DFT results

According to DFT (r2SCAN), rhombohedral Rh₃Zr₂Y₂ (R3̄m, no. 166) (+1% biaxial strain in the (0001) plane) has a lattice constant a of 4.642 Å, a lattice constant c of 24.12 Å, a density of 7.401 g/cm³, a mean distance to the nearest neighbour of 2.824 Å, a shortest distance from Rh to its first shell of neighbours of 2.753 Å and a longest distance from Rh to its first shell of neighbours of 3.298 Å.

At the DFT (r2SCAN) level, orthorhombic Ru₅Ir (Cmmm, no. 65) (at 3 GPa) shows a lattice constant a of 3.790 Å, a lattice constant b of 11.36 Å, a lattice constant c of 3.789 Å, a density of 14.20 g/cm³, a mean distance to the nearest neighbour of 2.669 Å and a shortest distance from Ru to its first shell of neighbours of 2.664 Å.

At the DFT-PBEsol level, orthorhombic Fe₂CrMgB₄ (Pmmm, no. 47) shows a lattice constant a of 2.848 Å, a lattice constant b of 2.913 Å, a lattice constant c of 8.555 Å, a density of 5.410 g/cm³ and a mean distance to the nearest neighbour of 1.961 Å.

According to DFT (r2SCAN), Mg2Ni3Si (R-3m) (-3% uniaxial strain along [0001]) has a lattice constant a of 4.986 Å, a lattice constant c of 10.64 Å, a density of 5.499 g/cm³, a mean distance to the nearest neighbour of 2.399 Å, a shortest distance from Ni to its first shell of neighbours of 2.283 Å and a longest distance from Ni to its first shell of neighbours of 2.832 Å. As measured, unstrained Mg2Ni3Si (R-3m) has a = 5.004, c = 11.089 Å.

At the DFT-PBEsol level, tetragonal Ni₂CeP₂ (I4/mmm, no. 139) shows a lattice constant a of 3.888 Å, a lattice constant c of 9.378 Å, a density of 7.484 g/cm³ and a mean distance to the nearest neighbour of 2.413 Å.

According to DFT (r2SCAN), monoclinic Cu₂KRb₃Sb₂ (Pm, no. 6) (-3.6% uniaxial strain along [100]) has a lattice constant a of 6.306 Å, a lattice constant b of 6.505 Å, a lattice constant c of 7.221 Å, a density of 3.932 g/cm³, a mean distance to the nearest neighbour of 3.051 Å and a shortest distance from K to its first shell of neighbours of 3.622 Å.

According to DFT (r2SCAN), orthorhombic CuAgPdO₄ (Imma, no. 74) (+0.5% biaxial strain in the (001) plane) has a lattice constant a of 5.636 Å, a lattice constant b of 6.208 Å, a lattice constant c of 9.504 Å, a density of 6.828 g/cm³, a mean distance to the nearest neighbour of 1.994 Å and a shortest distance from Cu to its first shell of neighbours of 1.914 Å.

At the HSE06+D3 level, rhombohedral H₄GeNCl₃ (R3, no. 146) shows a lattice constant a of 7.111 Å, a lattice constant c of 11.32 Å, a density of 1.980 g/cm³ and a mean distance to the nearest neighbour of 1.587 Å.

According to r²SCAN+rVV10, monoclinic C₆H₁₈F₂N₂Pd (C2/m, no. 12) has a lattice constant a of 8.205 Å, a lattice constant b of 7.331 Å, a lattice constant c of 7.282 Å, a density of 2.001 g/cm³, a mean distance to the nearest neighbour of 1.172 Å and a β of the conventional cell of 95.53 °.

According to r²SCAN+D3(BJ), triclinic C₁₈H₁₀S₄ (P1̄, no. 2) (at 6 GPa) has a lattice constant a of 6.423 Å, a lattice constant b of 6.850 Å, a lattice constant c of 7.753 Å, a density of 1.946 g/cm³, a mean distance to the nearest neighbour of 1.234 Å and a shortest distance from S to its first shell of neighbours of 1.639 Å.

According to hybrid DFT (HSE06), tetragonal LaNaK₂F₆ (I4/m, no. 87) (+0.75% biaxial strain in the (001) plane) has a lattice constant a of 6.346 Å, a lattice constant c of 9.125 Å, a density of 3.200 g/cm³, a mean distance to the nearest neighbour of 2.390 Å, a shortest distance from K to its first shell of neighbours of 2.775 Å and a longest distance from K to its first shell of neighbours of 2.775 Å.

At the DFT (r2SCAN) level, tetragonal Ni₂PdMoGe₂ (P4mm, no. 99) shows a lattice constant a of 3.609 Å, a lattice constant c of 6.246 Å, a density of 9.493 g/cm³, a mean distance to the nearest neighbour of 2.424 Å, a shortest distance from Ge to its first shell of neighbours of 2.376 Å and a longest distance from Ge to its first shell of neighbours of 2.632 Å.

At the DFT-PBEsol level, CeGa (Cmcm) (-1% biaxial strain in the (001) plane) shows a lattice constant a of 4.246 Å, a lattice constant b of 10.92 Å, a lattice constant c of 4.101 Å, a density of 7.332 g/cm³, a mean distance to the nearest neighbour of 2.820 Å and a shortest distance from Ga to its first shell of neighbours of 2.572 Å. Measurements on CeGa (Cmcm) find a = 4.473, b = 11.339, c = 4.201 Å (on the paper's own axes).

According to DFT (r2SCAN), tetragonal Fe₃RuTi₄ (P4/mmm, no. 123) has a lattice constant a of 2.977 Å, a lattice constant c of 11.90 Å, a density of 7.245 g/cm³ and a mean distance to the nearest neighbour of 2.570 Å.

According to DFT (r2SCAN), monoclinic VNbTi₂O₈ (P2/m, no. 10) (+1.5% biaxial strain in the (001) plane) has a lattice constant a of 4.710 Å, a lattice constant b of 3.039 Å, a lattice constant c of 9.162 Å, a density of 4.654 g/cm³, a mean distance to the nearest neighbour of 1.931 Å and a shortest distance from V to its first shell of neighbours of 2.005 Å.

At the DFT (r2SCAN) level, tetragonal CuAg₇ (P4/mmm, no. 123) (-2% biaxial strain in the (110) plane) shows a lattice constant a of 2.922 Å, a lattice constant c of 15.31 Å, a density of 10.41 g/cm³, a mean distance to the nearest neighbour of 2.755 Å, a shortest distance from Cu to its first shell of neighbours of 2.622 Å and a longest distance from Cu to its first shell of neighbours of 2.922 Å.

According to r²SCAN+D3(BJ), monoclinic TaSeS (Pm, no. 6) has a lattice constant a of 5.886 Å, a lattice constant b of 3.408 Å, a lattice constant c of 12.54 Å, a density of 7.833 g/cm³, a mean distance to the nearest neighbour of 2.496 Å and a β of the conventional cell of 100.1 °.

According to DFT-PBEsol, tetragonal NiPt₉Ta₂ (P4/mmm, no. 123) has a lattice constant a of 3.924 Å, a lattice constant c of 11.65 Å, a density of 20.14 g/cm³ and a mean distance to the nearest neighbour of 2.722 Å.

At the hybrid DFT (HSE06) level, NiWO4 (P2/c) (+3% uniaxial strain along [010]) shows a lattice constant a of 4.565 Å, a lattice constant b of 5.844 Å, a lattice constant c of 4.883 Å, a density of 7.815 g/cm³, a mean distance to the nearest neighbour of 1.871 Å and a shortest distance from O to its first shell of neighbours of 1.797 Å. Experiment gives NiWO4 (P2/c) a = 4.599, b = 5.661, c = 4.907 Å (powder, on the paper's own axes).

At the DFT (r2SCAN) level, rhombohedral Si₅CSn₄ (R3m, no. 160) (at 6 GPa) shows a lattice constant a of 3.941 Å, a lattice constant c of 48.88 Å, a density of 4.752 g/cm³, a mean distance to the nearest neighbour of 2.358 Å, a shortest distance from C to its first shell of neighbours of 2.180 Å and a longest distance from C to its first shell of neighbours of 2.350 Å.

According to r²SCAN+rVV10, trigonal TaHf₄Se₅Te₅ (P3m1, no. 156) has a lattice constant a of 3.808 Å, a lattice constant c of 32.68 Å, a density of 7.801 g/cm³ and a mean distance to the nearest neighbour of 2.723 Å.

According to DFT (r2SCAN), trigonal Ru₂Mo₃V₄ (P3̄m1, no. 164) (at 2 GPa) has a lattice constant a of 4.279 Å, a lattice constant c of 7.915 Å, a density of 9.179 g/cm³, a mean distance to the nearest neighbour of 2.597 Å, a shortest distance from Ru to its first shell of neighbours of 2.572 Å and a longest distance from Ru to its first shell of neighbours of 3.039 Å.

According to hybrid DFT (HSE06), trigonal Zn₄HgMg₃Te₈ (P3m1, no. 156) has a lattice constant a of 4.454 Å, a lattice constant c of 29.36 Å, a density of 5.121 g/cm³ and a mean distance to the nearest neighbour of 2.706 Å.

At the DFT (r2SCAN) level, rhombohedral Ga₃Zn₃Cd₂ (R32, no. 155) (+2% biaxial strain in the (0001) plane) shows a lattice constant a of 7.372 Å, a lattice constant c of 9.148 Å, a density of 7.290 g/cm³, a mean distance to the nearest neighbour of 2.687 Å, a shortest distance from Ga to its first shell of neighbours of 2.619 Å and a longest distance from Ga to its first shell of neighbours of 3.239 Å.

At the DFT-PBEsol level, rhombohedral RhLa₂ (R3̄m, no. 166) shows a lattice constant a of 4.241 Å, a density of 7.107 g/cm³ and a mean distance to the nearest neighbour of 2.846 Å.

At the hybrid DFT (HSE06) level, triclinic AlIn₅As₂P₄ (P1, no. 1) shows a lattice constant a of 7.195 Å, a lattice constant b of 7.196 Å, a lattice constant c of 7.994 Å, a density of 4.736 g/cm³, a mean distance to the nearest neighbour of 2.489 Å and a shortest distance from As to its first shell of neighbours of 2.470 Å.

According to rev-vdW-DF2, NiGa2S4 (C2/m) (-4.5% biaxial strain in the (001) plane) has a lattice constant a of 5.988 Å, a lattice constant b of 3.447 Å, a lattice constant c of 12.33 Å, a density of 4.260 g/cm³, a mean distance to the nearest neighbour of 2.271 Å and a shortest distance from Ga to its first shell of neighbours of 2.244 Å.

According to DFT-PBEsol, orthorhombic GaPtV (Cmcm, no. 63) has a lattice constant a of 4.329 Å, a lattice constant b of 7.536 Å, a lattice constant c of 5.239 Å, a density of 12.27 g/cm³, a mean distance to the nearest neighbour of 2.543 Å and a shortest distance from Pt to its first shell of neighbours of 2.504 Å.

According to DFT (r2SCAN), tetragonal In₂AsP (P4/mmm, no. 123) has a lattice constant a of 3.949 Å, a lattice constant c of 5.622 Å, a density of 6.356 g/cm³, a mean distance to the nearest neighbour of 2.792 Å, a shortest distance from P to its first shell of neighbours of 2.792 Å and a longest distance from P to its first shell of neighbours of 2.811 Å.

According to DFT-PBEsol, NaAlSi (P4/nmm) has a lattice constant a of 4.104 Å, a lattice constant c of 7.294 Å, a density of 2.110 g/cm³, a mean distance to the nearest neighbour of 2.744 Å, a shortest distance from Na to its first shell of neighbours of 3.110 Å and a longest distance from Na to its first shell of neighbours of 3.521 Å. Experimentally, it has a = 4.125, c = 7.368 Å (tetragonal anti-PbFCl type, single crystal, single-crystal X-ray diffraction).

At the r²SCAN+D3(BJ) level, monoclinic ZrSnSe₂Te₂ (Cm, no. 8) (-2.4% biaxial strain in the (100) plane) shows a lattice constant a of 14.94 Å, a lattice constant b of 3.762 Å, a lattice constant c of 6.840 Å, a density of 6.028 g/cm³, a mean distance to the nearest neighbour of 2.731 Å and a shortest distance from Zr to its first shell of neighbours of 2.619 Å.

According to DFT-PBEsol, orthorhombic AgLiCs₂Br₂Cl₂ (Pmm2, no. 25) has a lattice constant a of 4.888 Å, a lattice constant b of 5.191 Å, a lattice constant c of 9.806 Å, a density of 4.080 g/cm³ and a mean distance to the nearest neighbour of 2.770 Å.